Ge5Si3 (Pmm2) (-0.75% uniaxial strain along [100]) was studied in GFN1-xTB (tight binding), where its E(ε) − E(0) equals 0.419 meV/atom and its stress along the uniaxial loading direction (positive for tension) equals -0.771 GPa.
Within MACE-MPA-0+D3(BJ) (machine-learned potential), HfZrS4 (P-3m1) (-3% uniaxial strain along [1-100]) is found to have an E(ε) − E(0) of 9.033 meV/atom and a stress along the uniaxial loading direction (positive for tension) of -4.366 GPa.
Within PBE, β-tridymite SiO2 is found to have a calculated E_g (direct) of 5.367 eV. As measured, SiO2 (P42/mnm) has an optical gap of 8.75 eV (single crystal, 290 K, optical absorption threshold).
Sc4InAl2N7 (R3m) was studied in PET-OMat-S+D3(BJ) (machine-learned potential), where its E_form equals -1.53 eV/atom.
Within TPSS, NbCrGe (P-62m) (+4.5% uniaxial strain along [0001]) is found to have a calculated electronic band gap of 0.00 eV.
GaAl2B2As5 (Imm2, #44) (-2% uniaxial strain along [100]) was studied in MACE-MPA-0+D3(BJ) (machine-learned potential), where its lowest optical-branch frequency at the BZ center (negative for an imaginary mode) equals 62.62 cm-1.
Within PBE, the lead tin oxide PbSnO3 (I4/m, #87) is found to have an average electron effective mass of 0.52 m₀.
Within PBE+D3(BJ), bulk Janus 3R-MoSSe is found to have a length of lattice vector a of 3.215 Å, a cell parameter along the c axis of 18.37 Å, a crystallographic density D_x of 6.271 g cm⁻³, a mean nearest-neighbour distance of 2.443 Å, a min. Se–1NN distance of 2.524 Å and a largest Se–ligand distance in the first coordination shell of 2.524 Å.
Within PBE+D3(BJ), the bismuth phosphide BiP (P6_3mc, #186) is found to have a volume per atom of 30.6 Å³ per atom.
Within PBEsol, a sheet of SbNbC2 (+1.2% uniaxial strain in its plane, at right angles to a shortest lattice vector) (remark: doubtful) is found to have a VBM depth below vacuum of 5.85 eV.
the rubidium potassium chloride Rb2K3Cl5 (C2/m, #12) (+2% biaxial strain in the (001) plane) was studied in PBEsol, where its average electron effective mass equals 0.38 m₀.
Within Tersoff (force field), SiGe (Iba2) (+2.4% biaxial strain in the (001) plane) is found to have a volume per atom of 20.1 Å³ per atom.
Within LDA, the bismuth indium gallium oxide BiInGa2O6 (P-3m1, #164) is found to have an E_form of -1.76 eV/atom.
the sodium arsenide NaAs (P2_12_12_1, #19) (at 4 GPa) was studied in PBEsol (remark: doubtful: the cell may not be fully relaxed), where its calculated electronic band gap equals 0.61 eV.
Within PBE, a nanosheet of ZrSSe (remark: without LO-TO splitting) is found to have a highest phonon wavenumber at q = 0 (without LO–TO splitting) of 312 cm-1.
Within PBEsol, the tantalum niobium oxide Ta3NbO10 (Cm, #8) (+0.75% biaxial strain in the (100) plane) is found to have a volume per atom of 13.9 Å³ per atom.